Hg2Zn2S3Se in P3m1 | Stillinger-Weber (force field) (remark: without LO-TO splitting) | highest-frequency Γ mode without LO–TO splitting 428 cm^-1
Ga5P4As in R3m | MACE-MPA-0 (machine-learned potential) (remark: without LO-TO splitting) | highest-frequency Γ mode without LO–TO splitting 360 cm^-1
Al5P4As in Imm2 | PET-OMAD-S (machine-learned potential) (remark: without LO-TO splitting) | highest-frequency Γ mode without LO–TO splitting 439 cm^-1
GaAlNP in P3m1 | PET-OMat-S (machine-learned potential) (remark: without LO-TO splitting) | highest-frequency Γ mode without LO–TO splitting 672 cm^-1
W2MoSi6 in C222 | SevenNet-l3i5 (machine-learned potential) (remark: without LO-TO splitting) | highest-frequency Γ mode without LO–TO splitting 350 cm^-1
In5P4As in I-4m2 | GGA-PBE (remark: without LO-TO splitting) | highest-frequency Γ mode without LO–TO splitting 313 cm^-1
Au4Ag in R-3m | GGA-PBEsol (remark: without LO-TO splitting) | highest-frequency Γ mode without LO–TO splitting 167 cm^-1
MgPbSSe in R3m | PET-OMat-S (machine-learned potential) (remark: without LO-TO splitting) | highest-frequency Γ mode without LO–TO splitting 227 cm^-1
NbMoPd2Si2 in Pmn21 | PET-OMat-S (machine-learned potential) (remark: without LO-TO splitting) | highest-frequency Γ mode without LO–TO splitting 388 cm^-1
ZrSiC2 in R3m | GGA-PBE (remark: without LO-TO splitting) | highest-frequency Γ mode without LO–TO splitting 746 cm^-1
NbMoN2 in P3m1 | GGA-PBE (remark: without LO-TO splitting) | highest-frequency Γ mode without LO–TO splitting 597 cm^-1
In2GaAlO6 in R-3 | GGA-PBEsol (remark: without LO-TO splitting) | highest-frequency Γ mode without LO–TO splitting 670 cm^-1
In3P2Sb in P3m1 | PET-OMAD-S (machine-learned potential) (remark: without LO-TO splitting) | highest-frequency Γ mode without LO–TO splitting 310 cm^-1; vs measured: In3P2Sb (alloy, F-43m): highest zone-centre phonon 295 cm⁻¹ (film, room-temperature Raman scattering)
TlBiSeTe in R3m | PET-OMAD-S (machine-learned potential) (remark: without LO-TO splitting) | highest-frequency Γ mode without LO–TO splitting 126 cm^-1
Mg2SnSiN4 in I-4 | GGA-PBEsol (remark: without LO-TO splitting) | highest-frequency Γ mode without LO–TO splitting 767 cm^-1
Sb2Te3 in Pnma | SevenNet-0+D3(BJ) (machine-learned potential) (remark: without LO-TO splitting) | highest-frequency Γ mode without LO–TO splitting 150 cm^-1; vs measured: Sb2Te3 (rhombohedral): highest zone-centre phonon 165 cm⁻¹ (A1g mode)
AuCuSn2 in P-3m1 | GGA-PBEsol (remark: without LO-TO splitting) | highest-frequency Γ mode without LO–TO splitting 209 cm^-1
Pd6GeSi2 in P-62m | PET-OMat-S (machine-learned potential) (remark: without LO-TO splitting) | highest-frequency Γ mode without LO–TO splitting 333 cm^-1
HfTaNbC3 in I4mm | MACE-MPA-0 (machine-learned potential) (remark: without LO-TO splitting) | highest-frequency Γ mode without LO–TO splitting 632 cm^-1
Na4MgTe2Cl2 in I4/mmm | GGA-PBE (remark: without LO-TO splitting) | highest-frequency Γ mode without LO–TO splitting 284 cm^-1
NbW2CN2 in C2 | PET-OMAD-S (machine-learned potential) (remark: without LO-TO splitting) | highest-frequency Γ mode without LO–TO splitting 660 cm^-1
Sc2AlN3 in C2/m | MACE-MPA-0 (machine-learned potential) (remark: without LO-TO splitting) | highest-frequency Γ mode without LO–TO splitting 672 cm^-1
Li4SrN2 in I41/amd | MACE-MPA-0+D3(BJ) (machine-learned potential) (remark: without LO-TO splitting) | highest-frequency Γ mode without LO–TO splitting 765 cm^-1
PbCdSeTe in R3m | PET-MAD-S 1.6 (machine-learned potential) (remark: without LO-TO splitting) | highest-frequency Γ mode without LO–TO splitting 135 cm^-1